Simulation summary

## cubic calcium fluorotitanate (CaTiF6) (Fm-3m, #225), (001) surface plane, 12.3 Å thick film
HSE12s results
theoretical direct band gap: 7.325 eV

## Br6Rb2Zr, (111) thin film, roughly 12 angstroms thick, using the ordered phase's crystallographic axes, outermost rubidium atoms replaced by thallium
vdW-DF3-opt1 results
theoretical direct band gap: 2.630 eV

## Sn2STe (Pmc21), (010) surface, 13.8 Å film
HSE06 results
remark: doubtful: the cells may differ in a second way, such as a distortion that only some of them made, so their differences needn't come from the stated change
theoretical direct band gap: 0.868 eV

## cobaltite (cobalt arsenide sulfide), (010) surface plane, 16.5 Å thick film
r²SCAN results
theoretical direct band gap: 0.371 eV

## (001)-oriented orthorhombic BaHfSe3 surface (Cmcm, #63), 10.4 Å thick film
HSE06 results
theoretical direct band gap: 2.115 eV

## tetragonal Cl4KTl (I4_1/a, #88)
LDA results
theoretical direct band gap: 2.291 eV

## (100)-oriented orthorhombic CdHgSe5Zn3 surface (Imm2, #44), 8.2 Å thick film
HSE03 results
theoretical direct band gap: 1.914 eV

## (010)-oriented monoclinic MgS4Zn3 surface (Cm, #8), 7.7 Å thick film
HISS results
theoretical direct band gap: 4.443 eV
experiment: Zn0.75Mg0.25S (alloy, P63mc): band gap 3.95 eV (film, 300 K, optical transmission)

## orthorhombic MoTe4W (Cmm2, #35), 2D slab, 1L
HSE06 results
theoretical direct band gap: 1.479 eV
orientationally averaged effective hole mass (harmonic average): 0.467 m_0

## (11-20)-oriented trigonal C4HfSi2W surface (P3m1, #156), 8.0 Å thick film
HSE06 results
theoretical direct band gap: 0.687 eV

## monoclinic bismuth thiobromide (BiSBr) (P2_1/m, #11)
HISS results
theoretical direct band gap: 2.833 eV
orientationally averaged effective hole mass (harmonic average): 1.456 m_0
experiment: BiSBr (Pnma): smallest direct gap 1.97 eV (nanostructure, diffuse reflectance)

## (100)-oriented tetragonal Hg2Mg3Se5 surface (I-4m2, #119), 4.3 Å thick film
HISS results
theoretical direct band gap: 2.662 eV